DFT results

[MACE-MPA-0 (machine-learned potential)] Mg₃P₂ (magnesium phosphide) in P-3m1: volume = 20 Å3/atom; vs observed: Mg3P2 (Pn-3m): volume 20.75 Å³/atom (diffraction)